Compound & Symmetry & Case & Theory & Cell volume per atom [Å³/atom] & expt. \\
\hline
CuMnTeO4F2 & Pna21 & - & r2SCAN+U & 12.0 & - \\
Co2GaB & Pmm2 & - & DFT-r2SCAN & 9.7 & - \\
ThMnFeAl2 & I-4m2 & - & DFT-r2SCAN & 19.2 & - \\
FeNb$_{2}$O$_{7}$ & P$\bar{1}$, No. 2 & - & r2SCAN+U+rVV10 & 11.7 & - \\
SrFe$_{4}$C$_{3}$ & P4/mmm, No. 123 & - & DFT-PBEsol & 11.0 & - \\
TiCrSn$_{4}$ & F222, No. 22 & - & DFT-r2SCAN & 21.8 & - \\
BiAlV$_{3}$ & R3m & - & r2SCAN+rVV10 & 18.5 & - \\
Mn$_{2}$Ga$_{6}$P & Pmm2, No. 25 & - & DFT-r2SCAN & 16.9 & - \\
Ti$_{2}$InN MAX phase & - & - & DFT-HSE06 & 14.1 & - \\
Ca$_{7}$La$_{2}$TbYO$_{9}$ & Cmmm, No. 65 & - & r2SCAN0 & 15.9 & - \\
TiN$_{2}$O$_{6}$ & P1, No. 1 & - & r2SCAN+U+rVV10 & 13.1 & - \\
BiMoO$_{4}$ & Pnna, No. 52 & - & r2SCAN+rVV10 & 13.3 & - \\
Sc$_{2}$CrMoN$_{5}$ & P$\bar{1}$, No. 2 & - & DFT-r2SCAN & 11.3 & - \\
Ni3Sn-type ZrNi$_{3}$ & - & - & DFT-r2SCAN & 12.8 & volume = 13.27 Å³/atom (diffraction) \\
NiInC & P$\bar{3}$m1, No. 164 & - & DFT-r2SCAN & 14.7 & - \\
SrFe$_{4}$V$_{2}$O$_{12}$ & R3m, No. 160 & - & r2SCAN+U & 12.7 & - \\
ScBi$_{3}$As$_{4}$ & Pm, No. 6 & - & r2SCAN+rVV10 & 25.4 & - \\
Mn$_{2}$Ni$_{3}$Ga & P$\bar{3}$m1, No. 164 & - & DFT-r2SCAN & 12.0 & - \\
Pt$_{3}$P$_{2}$ & Cm, No. 8 & no spin & DFT-r2SCAN & 16.7 & - \\
AuAlWO$_{6}$ & P222, No. 16 & - & DFT-r2SCAN & 11.2 & - \\
Gd$_{2}$Zn$_{2}$O$_{5}$ & Pna2$_{1}$, No. 33 & - & DFT-r2SCAN & 13.8 & - \\
Hf$_{2}$SiAs$_{3}$ & P$\bar{4}$m2, No. 115 & - & DFT-r2SCAN & 18.1 & - \\
NiRh$_{4}$Bi$_{5}$ & Cmmm, No. 65 & - & r2SCAN+rVV10 & 20.9 & - \\
LaNbO & P4/nmm, No. 129 & - & DFT-r2SCAN & 17.5 & - \\
In$_{4}$Bi$_{3}$Sb & I$\bar{4}$2m, No. 121 & - & r2SCAN+rVV10 & 37.0 & - \\
BaCu$_{4}$O$_{5}$ & Pmma, No. 51 & - & DFT-r2SCAN & 14.9 & - \\
cubic Laves phase PuFe$_{2}$ & - & - & DFT-r2SCAN & 16.1 & - \\
ZnGeF4 & P21/c & - & DFT-r2SCAN & 14.4 & - \\
BiTe$_{2}$ & P$\bar{1}$, No. 2 & no spin & r2SCAN+rVV10 & 34.7 & - \\
AlWO$_{4}$ & P$\bar{1}$, No. 2 & - & r2SCAN+U & 9.8 & AlWO4 (C2/m): volume = 9.78 Å³/atom (diffraction) \\
LuGaHfO$_{5}$ & P2/m, No. 10 & - & DFT-r2SCAN & 13.5 & - \\
LaYCo2C2 & Cm & - & DFT-r2SCAN & 16.7 & - \\